Mg2PtSn [Cmc21] was studied in MACE-MPA-0 (machine-learned potential), where its bulk modulus equals 68 GPa.

Al3BAs3Sb [Amm2] was studied in LAK, where its hole mass (harmonic mean over directions) equals 0.249 m_e.

Nb2WReS8 [Pmm2] (Pmm2 order with 57% unlike pairs) was studied in r2SCAN+rVV10, where its lattice constant a equals 3.228 Å, its lattice constant b equals 12.31 Å, its lattice constant c equals 5.603 Å, its density equals 6.059 g/cm³ and its mean distance to the nearest neighbour equals 2.410 Å.

TiRuSi [Pnma] (+2% uniaxial strain along [010], other dimensions held) was studied in r2SCAN+D3(BJ), where its energy relative to the unstrained cell equals 5.735 meV/atom and its uniaxial stress, positive in tension equals 6.149 GPa.

Cr2V5Hf [I4/mmm] was studied in PBEsol, where its formation energy equals 0.2 eV per atom.

Al4InAsSb4 [Imm2] (on the lattice of GaAl4AsSb4) was studied in r2SCAN, where its hole mass (harmonic mean over directions) equals 0.216 m_e.

Pb3PdPt2LaCa2 [Amm2] was studied in PET-OMat-S (machine-learned potential), where its shear modulus (Hill average) equals 24.83 GPa, its Young's modulus (Hill average) equals 66.10 GPa, its Poisson's ratio (Hill average) equals 0.331, its longitudinal speed of sound in a polycrystal equals 3.120 km/s, its transverse speed of sound in a polycrystal equals 1.569 km/s and its elastic Debye temperature equals 180.5 K.

In the lab, YSF (P63/mmc) shows a volume of 19.75 Å³/atom (diffraction). Within PBEsol, alpha-YSF [P4/nmm] is found to have a volume of 16 Å³ per atom.

Within PBEsol, BaSeCl [Immm] is found to have a mean electron effective mass of 0.33 electron masses.

Within HSE06, PdIn [Pm-3m] is found to have an elastic constant C44 of 56.61 GPa, a Poisson's ratio (Hill average) of 0.369, a longitudinal speed of sound in a polycrystal of 4.105 km/s, a transverse speed of sound in a polycrystal of 1.871 km/s and an elastic Debye temperature of 241.8 K.

GaCuSc2O5 [P3m1] was studied in TPSSh (remark: doubtful: the run may have ended in a false, metastable or unconverged electronic or spin state), where its computed band gap equals 0.3 eV.

Within r2SCAN+rVV10, In4Fe3Mn [P4/mmm] (remark: doubtful: it relaxed to a cell whose proportions differ from the given one's by over 8%) is found to have a bulk modulus of 94 GPa.

Within HSE06, Ni2Pd2Au3In2 [P-1] (P-1 order with 43% unlike pairs) (remark: doubtful: it includes the strain energy of another functional's geometry) is found to have an energy relative to the Cm order of -20.58 meV/atom.

wurtzite-stannite ZnCu2SiS4 (+3% uniaxial strain along [010]) was studied in PBEsol, where its hole mass (harmonic mean over directions) equals 0.687 m_e, its energy relative to the unstrained cell equals 4.649 meV/atom and its uniaxial stress, positive in tension equals 2.902 GPa.

CoCu2Al4 [C2/m] was studied in MACE-MPA-0 (machine-learned potential), where its lowest optical phonon at the zone centre (negative if imaginary) equals 79.78 cm⁻¹.

Mo2MgCaN6 [P1] was studied in vdW-DF, where its mean electron effective mass equals 0.76 electron masses.

Measurements on Mn5Si3 (P63/mcm) find a volume of 12.38 Å³/atom (diffraction). Mn5Si3 [P6_3/mcm] was studied in r2SCAN, where its volume equals 11 Å³ per atom.

Cr5Ti3 [Im-3m] (on the lattice of V3Cr5) was studied in AM05, where its density of states within about 0.2 eV of the Fermi level equals 1.430 states/eV per atom and its largest spin moment on one atom equals 0.000 μB.

Y2Ni3ZnGe4 [P-4m2] (at 12 GPa) was studied in r2SCAN, where its change in volume equals -7.830 %.

Within PBEsol, Sc3As2Te [P6_3/mmc] is found to have a formation energy of -1.4 eV per atom.

Within MACE-MPA-0 (machine-learned potential), Al3CuLiNiZr3 [P-62c] (at 3 GPa) is found to have a volume of 16 Å³ per atom.

ScSCl [Pmmn] was studied in LDA, where its volume equals 21 Å³ per atom.

Within PET-OMat-S (machine-learned potential), Bi2PtPdO8 [P2/m] is found to have a volume of 13 Å³ per atom.

InRh2Nb2Sb [I-42d] was studied in PET-OMAD-S (machine-learned potential), where its lowest optical phonon at the zone centre (negative if imaginary) equals 95.17 cm⁻¹.

ZnCa2MgO4 [Pmm2] was studied in rev-vdW-DF2, where its mean electron effective mass equals 0.30 electron masses.

Within r2SCAN, Zn10Au3NiMg2 [Cm] is found to have a density of states within about 0.4 eV of the Fermi level of 0.295 states/eV per atom.

Within r2SCAN+D3(BJ), Mo2NbS3Se3 [P3m1] is found to have a lattice constant a of 3.289 Å, a lattice constant c of 18.75 Å, a density of 5.842 g/cm³ and a mean distance to the nearest neighbour of 2.467 Å.

ordered Zn0.2Cd0.8Se [I-4] was studied in PBEsol, where its elastic constant C13 equals 47.93 GPa, its elastic constant C33 equals 68.51 GPa, its elastic constant C44 equals 25.09 GPa, its Poisson's ratio (Hill average) equals 0.355, its longitudinal speed of sound in a polycrystal equals 3.731 km/s and its transverse speed of sound in a polycrystal equals 1.767 km/s.

Within r2SCAN, Pt4Zr3Sb4 [I-42m] is found to have a volume of 23 Å³ per atom.

AsSe [P2_1/c] (at 4 GPa) was studied in r2SCAN+D3(BJ), where its hole mass (harmonic mean over directions) equals 0.585 m_e.

FeHf2Si2 [C2/m] was studied in PBEsol, where its lattice constant a equals 9.672 Å, its lattice constant b equals 3.859 Å, its lattice constant c equals 9.291 Å, its density equals 10.22 g/cm³, its mean distance to the nearest neighbour equals 2.426 Å and its β of the conventional cell equals 118.5 °.

When unstrained Fe (Im-3m) is measured, the ordered moment is 2.18 μB (for Fe, spin moment, 3d plus 4s, neutron diffraction) and the magnetic anisotropy constant is 0.048 MJ/m³ (298 K). Within PBEsol, bcc Fe (+2% biaxial strain in the (110) plane) is found to have a density of states within about 0.2 eV of the Fermi level of 0.948 states/eV per atom, a mean Fermi velocity of 4.066 10⁵ m/s, a spin polarisation near the Fermi level of 44.32 %, a largest spin moment on one atom of 2.133 μB, a magnetocrystalline anisotropy (positive for an easy axis) of -0.017 meV/atom and a magnetocrystalline anisotropy per volume (positive for an easy axis) of -0.250 MJ/m³.